r2SCAN predicts that a two-dimensional structure of SnVS2Se2 (on the lattice of SnHfS2Se2) has a DOS near E_F (about ±0.2 eV) of 0.328 states/eV per atom, a spin polarization P close to the Fermi level of 69.88 % and a largest single-site spin moment (m_max) of 1.179 μB.

LDA predicts that LiMg2Sn (Cm) (+1.5% shear strain between [100] and [010]) has a calculated bandgap of 0.0 eV.

PBE0 gives Mg3Pb5S7Se (R3m) (-0.8% biaxial strain in the (0001) plane) a calculated bandgap of 0.8 eV.

r2SCAN+D3(BJ) predicts that ZnSn3O4 (Pmm2) (at 4.5 GPa) has an a-axis length of 3.712 angstrom, a b of 7.522 angstrom, a length of lattice vector c of 4.376 angstrom, a volumetric mass density of 6.598 g cm⁻³, a mean nearest-neighbour (NN) spacing of 2.088 angstrom and a ⟨d⟩ from the Zn site to its 4 NNs of 2.001 angstrom.

PBE predicts that B2 CoAl (+2% uniaxial strain along [111]) has a lowest zone-centre optic mode frequency (negative when imaginary) of 298.6 cm⁻¹.

Experimentally, AgCl (Fm-3m) has a highest zone-centre phonon of 119 cm⁻¹ (25 K, far-infrared reflection). PBE gives B1 AgCl (remark: without LO-TO splitting) a highest-frequency Γ mode without LO–TO splitting of 92 cm⁻¹.

PBEsol gives a sheet of TaWS4 (+2.25% uniaxial strain in its plane, at right angles to a shortest lattice vector, other dimensions held) a mean nearest-neighbour (NN) spacing of 2.423 angstrom, a vertical distance between the top and bottom atoms of 3.103 angstrom, a smallest first-neighbour distance of tungsten of 2.416 angstrom and a d_max from W to its first coordination shell of 2.425 angstrom.

Experimentally, unstrained SiO2 (P3221) has a highest zone-centre phonon of 1157 cm⁻¹ (1.5 K, infrared reflectivity fit). PBEsol predicts that quartz (SiO2) (P3_121) (-2% biaxial strain in the (0001) plane) (remark: without LO-TO splitting) has a highest-frequency Γ mode without LO–TO splitting of 1136 cm⁻¹.

PBE+D3 predicts that LiAu (P2/m) (remark: doubtful: it includes the strain energy of another functional's geometry) has a ΔE_f of -0.4 eV atom⁻¹.

optB88-vdW gives PtWSe4 (P2/m) (at 1 GPa) a calculated bandgap of 0.0 eV.

Experiment gives BPO4 (I-4) a volume of 10.38 Å³/atom (diffraction). PBE predicts that cristobalite-type BPO4 has a volume of 11 Å³/atom.

r2SCAN gives In2GaP3 (Imm2) a lowest zone-centre optic mode frequency (negative when imaginary) of 70.96 cm⁻¹.

r2SCAN predicts that La2CdSn (Amm2) has a DOS near E_F (about ±0.2 eV) of 1.158 states/eV per atom and an average band velocity magnitude at E_F of 1.860 10⁵ m/s.

PET-OMat-S (machine-learned potential) predicts that MnSeTe (P2_1/c) (-1.2% uniaxial strain along [001]) has a volume of 19 Å³/atom.

PBE predicts that In3PAsSb (Imm2) has an a-axis length of 4.425 angstrom, a b of 4.425 angstrom, a length of lattice vector c of 18.66 angstrom, a volumetric mass density of 5.203 g cm⁻³, a mean nearest-neighbour (NN) spacing of 2.675 angstrom and a smallest first-neighbour distance of arsenic of 2.682 angstrom.

SevenNet-l3i5+D3(BJ) (machine-learned potential) predicts that WS3 (P4/nmm) (at 0.5 GPa) (remark: doubtful: it relaxed to a cell whose proportions differ from the given one's by over 8%) has a volume of 29 Å³/atom.